Task: estimate the r²SCAN result for Hf2TiGe2 in P4/mbm, #127.
Answer: atomic volume 17.9 Å³/atom

Q: What does PET-MAD-S 1.6 (machine-learned potential) give for LaAgIn5 in P4/mmm, #123 (-0.75% biaxial strain in the (001) plane)?
A: The atomic volume is 25.5 Å³/atom.

Task: estimate the PET-OMat-S (machine-learned potential) result for La2SbSe in R-3m, #166.
Answer: atomic volume 31.7 Å³/atom

Task: estimate the SevenNet-0 (machine-learned potential) result for Co5AgCu in I4mm, #107.
Answer: atomic volume 12.2 Å³/atom

Q: What does r²SCAN give for Ni3In2Bi in P6/mmm, #191 (+2.25% biaxial strain in the (0001) plane)?
A: The atomic volume is 18.2 Å³/atom.

Q: What does r²SCAN give for EuMg2La in Fm-3m, #225?
A: The atomic volume is 31.8 Å³/atom.

In the lab, unstrained GaNbO4 (C2) shows a volume of 12.59 Å³/atom (diffraction).
Task: estimate the r²SCAN result for GaNbO4 in C2/m (+4.5% biaxial strain in the (001) plane).
Answer: atomic volume 13.2 Å³/atom

Q: What does GFN1-xTB (tight binding) give for Ge7C in Pmm2, #25 (+1% biaxial strain in the (010) plane)?
A: The atomic volume is 21.4 Å³/atom.

Task: estimate the r²SCAN+SOC result for In2BAl2P5 in I-4m2, #119.
Answer: atomic volume 20.5 Å³/atom

Task: estimate the rev-vdW-DF2 result for zirconium pentatelluride (ZrTe5) in Cmcm, #63 (-0.75% uniaxial strain along [001]).
Answer: atomic volume 33.5 Å³/atom

Q: What does TM give for Al3SbAs2 in P-3m1, #164 (P3m1 order with 17% unlike pairs)?
A: The atomic volume is 19.4 Å³/atom.

Task: estimate the GGA-PBEsol result for La2RhCd4Ge2 in I4/mmm, #139.
Answer: atomic volume 23.2 Å³/atom

Task: estimate the HSE06+D3 result for krypton (Kr) in Fm-3m, #225.
Answer: atomic volume 55.9 Å³/atom

Task: estimate the GGA-PBEsol result for Hg3Zn3SSe5 in P3m1 (+3.6% biaxial strain in the (0001) plane).
Answer: atomic volume 26.1 Å³/atom

Q: What does GGA-PBEsol give for ScInGaAlAs4 in Pm, #6 (at 1 GPa)?
A: The atomic volume is 25.0 Å³/atom.

Q: What does r²SCAN+SOC give for ZrAu6Al in P4/mmm, #123?
A: The atomic volume is 17.6 Å³/atom.

Task: estimate the MACE-MPA-0 (machine-learned potential) result for Ta4CrC4 in I4/m, #87.
Answer: atomic volume 11.7 Å³/atom

Task: estimate the AM05 result for Rb3NiH6 in Fm-3m.
Answer: atomic volume 16.4 Å³/atom

Task: estimate the r²SCAN result for AgIn3 in Pmmn, #59.
Answer: atomic volume 23.7 Å³/atom

Task: estimate the r²SCAN result for Hf3Co2Ni3 in P-62m, #189.
Answer: atomic volume 14.3 Å³/atom

Q: What does vdW-DF-cx give for YSc2P3 in I4/mmm?
A: The atomic volume is 19.7 Å³/atom.

Task: estimate the GGA-PBEsol result for Co3PdMn2 in Amm2, #38 (remark: doubtful).
Answer: atomic volume 11.0 Å³/atom

In the lab, unstrained ZnAl2O4 (Fd-3m) shows a volume of 9.46 Å³/atom (diffraction).
Task: estimate the HSE result for zinc aluminate spinel in Fd-3m, #227 (+0.5% uniaxial strain along [110]).
Answer: atomic volume 9.5 Å³/atom

Q: What does r²SCAN give for strontium orthogermanate (Sr2GeO4) in Fddd, #70 (+0.8% uniaxial strain along [100])?
A: The atomic volume is 16.2 Å³/atom.

Task: estimate the PET-MAD-S 1.6 (machine-learned potential) result for Pb5HgS6 in C2/m, #12 (+1.6% biaxial strain in the (001) plane).
Answer: atomic volume 26.3 Å³/atom

Q: What does r²SCAN+D4 give for C5H4N2O3Se2 in P-1, #2?
A: The atomic volume is 11.7 Å³/atom.

Q: What does rev-vdW-DF2 give for Hf2Ti2S5Se3 in Pm?
A: The atomic volume is 21.5 Å³/atom.

Q: What does vdW-DF-cx give for CsCdCO3H in P-6m2, #187?
A: The atomic volume is 15.5 Å³/atom.

As measured, Sr2V2O7 (P41) has a volume of 14.50 Å³/atom (diffraction).
Task: estimate the r²SCAN result for strontium pyrovanadate (Sr2V2O7) in Cmcm, #63.
Answer: atomic volume 11.9 Å³/atom

When TaS2 (Fmm2) is measured, the volume is 35.06 Å³/atom (diffraction).
Q: What does rev-vdW-DF2 give for tantalum disulfide (TaS2) in Pa-3, #205?
A: The atomic volume is 18.5 Å³/atom.

Measurements on unstrained UReB3 (P63/mmc) find a volume of 11.40 Å³/atom (diffraction).
Q: What does GGA-PBEsol give for UReB3 in P63/mmc, #194 (+0.8% uniaxial strain along [11-20])?
A: The atomic volume is 11.2 Å³/atom.

Task: estimate the r²SCAN result for RbCdInI4Br2 in C2, #5.
Answer: atomic volume 42.6 Å³/atom